[DFT (PBEsol)] half-Heusler titanium cobalt antimonide: lowest optical phonon at the zone centre (negative if imaginary) = 238.6 cm⁻¹, mean electronic relative permittivity = 19.83, long-wavelength refractive index (mean over directions) = 4.453, birefringence (extraordinary less ordinary index) = 0.000
[HSE06 hybrid DFT] AlSb (space group F-43m), -2.4% uniaxial strain along [110]: theoretical smallest direct gap = 2.287 eV [observed: unstrained AlSb (F-43m): smallest direct gap = 2.22 eV (300 K, optical)]
[DFT (PBEsol)] C3Si2 (space group R3m, no. 160), ε_biax = -2% in the (11-20) plane: strain normal to the (11-20) plane = 0.831 %
[PET-OMat-S+D3(BJ) (machine-learned potential)] wurtzite GaN (space group P63mc), -0.75% biaxial strain in the (0001) plane: volume = 11.4 Å³ per atom [observed: unstrained GaN (P63mc): volume = 11.52 Å³/atom (diffraction)]
[DFT (PBE)] Zr4Ti2NbN7 (space group R-3m), +1% biaxial strain in the (0001) plane: density of states within about 0.4 eV of the Fermi level = 0.405 states/eV per atom, energy relative to the unstrained cell = 2.797 meV/atom, mean in-plane stress, positive in tension = 4.024 GPa
[PET-OMat-S (machine-learned potential)] ThLa (space group Pm-3m, no. 221): volume = 34.6 Å³ per atom
[DFT (PBE)] orthorhombic zinc silicon nitride (space group Pna2_1, no. 33), ε_[100] = +0.5%, uniaxial: volume = 10.6 Å³ per atom
[r2SCAN meta-GGA] YNbCS (space group R3m): density = 5.894 g/cm³, mean distance to the nearest neighbour = 2.390 Å, lattice constant a = 3.456 Å, lattice constant c = 18.45 Å, mean distance from the Y site to its 3 nearest neighbours = 2.451 Å
[DFT-LDA] AsI3 (arsenic(III) iodide) (space group R-3, no. 148), at 4 GPa: hole mass (harmonic mean over directions) = 0.506 m_e
[r2SCAN meta-GGA] Mg14SiPb (space group Amm2, no. 38): density of states within about 0.4 eV of the Fermi level = 0.381 states/eV per atom
[DFT (PBEsol)] rock salt scandium mononitride (space group Fm-3m, no. 225), ε_[110] = -2.4%, uniaxial: density of states within about 0.2 eV of the Fermi level = 0.031 states/eV per atom, energy relative to the unstrained cell = 8.360 meV/atom, uniaxial stress, positive in tension = -10.14 GPa
[PET-OMat-S (machine-learned potential)] RuCoAl2 (space group P4/mmm), at 6 GPa: lowest optical phonon at the zone centre (negative if imaginary) = 185.2 cm⁻¹
[DFT (PBEsol)] SnGe (space group P6_3mc, no. 186), ε_[0001] = +1.2%, uniaxial: density of states within about 0.2 eV of the Fermi level = 0.051 states/eV per atom
[PBEsol+D3] BiInSe3, sheet, isotropic in-plane strain of +1.5% (remark: doubtful): electron affinity = 4.78 eV
[DFT (PBE)] CaRuO3 (calcium ruthenium trioxide) (space group Pm-3m, no. 221), in the unit cell of CaSnO3: theoretical band gap = 0.00 eV [observed: unstrained CaRuO3 (Pnma): band gap = 0 eV (a metal, no gap)]
[MS2] MoCoSi (space group F-43m, no. 216): volume = 13.9 Å³ per atom
[r2SCAN meta-GGA] zinc blende tungsten mononitride: theoretical band gap = 0.00 eV
[GFN1-xTB (tight binding)] MoSSe (space group P-3m1, no. 164) (remark: doubtful: it relaxed to a cell whose proportions differ from the given one's by over 8%): elastic constant C33 = 72.21 GPa, elastic constant C44 = 6.61 GPa, Poisson's ratio (Hill average) = 0.294
[B3LYP] HfZrO4 (space group P-4m2), -0.5% uniaxial strain along [001]: theoretical band gap = 6.19 eV
[HSE06@PBE] MgZnO2 (space group I4_1/amd, no. 141), ε_[100] = +0.5%, uniaxial: theoretical smallest direct gap = 4.767 eV [observed: MgZnO2 (alloy, P63mc): band gap = 4.5 eV (film)]
[PW91] TaNbAsP (space group Imm2), +2% uniaxial strain along [100] (remark: doubtful): density of states within about 0.2 eV of the Fermi level = 0.151 states/eV per atom
[r2SCAN meta-GGA] Ba2SrTi3O9 (space group Cmmm), at 5 GPa: lattice constant a = 5.570 Å, lattice constant b = 16.69 Å, lattice constant c = 3.935 Å, density = 5.899 g/cm³, mean distance to the nearest neighbour = 2.124 Å, shortest distance from Sr to its first shell of neighbours = 2.728 Å
[DFT (PBE)] TiCrSb2 (space group P-3m1, no. 164): mean Fermi velocity = 2.318 10⁵ m/s, largest spin moment on one atom = 2.418 μB
[DFT (PBEsol)] Al4As3Sb (space group Cm, no. 8): lowest optical phonon at the zone centre (negative if imaginary) = 57.18 cm⁻¹
[r2SCAN meta-GGA] rutile nickel difluoride, ε_biax = -1.6% in the (001) plane: net magnetic moment = 0.00 μB per atom
[DFT (PBE)] Cu2NiO4 (space group Imma, no. 74), ε_biax = -0.5% in the (001) plane: density of states within about 0.4 eV of the Fermi level = 0.678 states/eV per atom, energy relative to the unstrained cell = 0.194 meV/atom, mean in-plane stress, positive in tension = -0.752 GPa
[PBEsol+D3] Ga2SeS (space group P-6m2, no. 187), ε_biax = -1.5% in the (0001) plane: volume = 21.9 Å³ per atom
[rVV10] 1T-NbSe2 (space group P-3m1), on the lattice of CrSe2: mean distance to the nearest neighbour = 2.619 Å, mean distance from the Nb site to its 6 nearest neighbours = 2.619 Å
[revPBE] TaNb5N6 (space group P-62m, no. 189), ε_biax = -1.6% in the (0001) plane: volume = 10.6 Å³ per atom
[DFT (PBEsol)] RuNiSi4 (space group R-3m, no. 166), at 2.5 GPa: change in volume = -1.454 %
[DFT (PBE)] Pb3SiGe4 (space group P-43m, no. 215), in the unit cell of Sn3SiGe4: bulk modulus = 60 GPa
[DFT (PBE)] Li2BiSbO6 (space group P4/m), at 6 GPa: change in volume = -4.523 %